Calculated properties

Compound; Symmetry; Method; Result; expt.
hexagonal BaTiO3; No. 194; r2SCAN+rVV10, harmonic; "lowest optical phonon at Γ (negative if imaginary) by r2SCAN -118 cm⁻¹; highest phonon at Γ without the LO shift by r2SCAN 784 cm⁻¹; lowest phonon among the waves that double the cell (negative if imaginary) by r2SCAN -94 cm⁻¹; most imaginary phonon (negative, or 0 if there is none) by r2SCAN -118 cm⁻¹; top of the phonon spectrum by r2SCAN 784 cm⁻¹"; BaTiO3 (P4mm): highest zone-centre phonon = 519 cm⁻¹ (polycrystal, Raman)
Mg3Sc2Si3O12; Pnma; r2SCAN, harmonic; "lowest optical phonon at Γ (negative if imaginary) by r2SCAN 74 cm⁻¹; highest phonon at Γ without the LO shift by r2SCAN 1039 cm⁻¹; lowest phonon among the waves that double the cell (negative if imaginary) by r2SCAN 41 cm⁻¹; most imaginary phonon (negative, or 0 if there is none) by r2SCAN 0 cm⁻¹; top of the phonon spectrum by r2SCAN 1081 cm⁻¹; mean phonon frequency by r2SCAN 464 cm⁻¹"; -